Calculated properties

## Ba3Gd2P4S16 (Pbcn, No. 60)
PBE results
calculated band-gap energy: 1.4 eV

## B2Fe2O5 (P-1, No. 2), at the r2SCAN+U geometry
G0W0@r²SCAN results
calculated band-gap energy: 2.9 eV
expt.: band gap 3.6 eV (absorption edge from diffuse reflectance)

## rock-salt IK
r²SCANh results
calculated band-gap energy: 5.1 eV
expt.: band gap 6.34 eV

## PdSe (P42/mbc, No. 135), structure from r2SCAN relaxation
G0W0@PBE results
calculated band-gap energy: 0.6 eV
expt.: PdSe (P42/m): band gap 0.2 eV (thermal gap)

## Cs2I6Sn double perovskite
revPBE+D3 results
calculated band-gap energy: 0.1 eV

## MnPS3 (C2/m, No. 12)
vdW-DF-cx results
calculated band-gap energy: 1.0 eV
expt.: optical gap 2.94 eV (with localised transitions between d levels at lower energies, at 5 K)

## 1T-S2Sn
HSE06+D3 results
calculated band-gap energy: 2.2 eV
expt.: band gap 2.48 eV (2H polytype, hexagonal layered, single crystal, 0 K, FTIR optical absorption)

## erlichmanite (OsS2)
PBE0 results
calculated band-gap energy: 1.8 eV
expt.: optical gap 2.0 eV (pyrite, polycrystal)

## Tl4Ta2S11 (P-1), on the r2SCAN+rVV10 structure
G0W0@HSE06 results
calculated band-gap energy: 2.6 eV

## CsLu7S11 (Cmce, No. 64)
HSE06 results
calculated band-gap energy: 2.9 eV

## M'-type O4TaY
HSE06+D3 results
calculated band-gap energy: 5.8 eV
expt.: optical gap 5.1 eV (at an unstated temperature, from absorption and luminescence, on a powder)

## H2O7Ti3 (C2/m, No. 12)
PBE results
calculated band-gap energy: 3.1 eV
expt.: H2O7Ti3 (layered trititanate, C2/m): band gap 3.65 eV (nanostructure, UV-vis diffuse reflectance)

## chalcopyrite AgFeSe2
B3LYP results
calculated band-gap energy: 1.9 eV
expt.: band gap 0.23 eV (chalcopyrite)

## orthorhombic PdSe2 (Pbca, No. 61)
PBE results
calculated band-gap energy: 0.5 eV
expt.: band gap 0.4 eV (thermal gap)

## iridarsenite (As2Ir)
optB88-vdW results
calculated band-gap energy: 0.8 eV
expt.: optical gap 1.0 eV (298 K, approximate)

## zinc-blende CuCl (F-43m), on the r2SCAN structure
r²SCANh results
calculated band-gap energy: 1.9 eV
expt.: band gap 3.4 eV (0 K)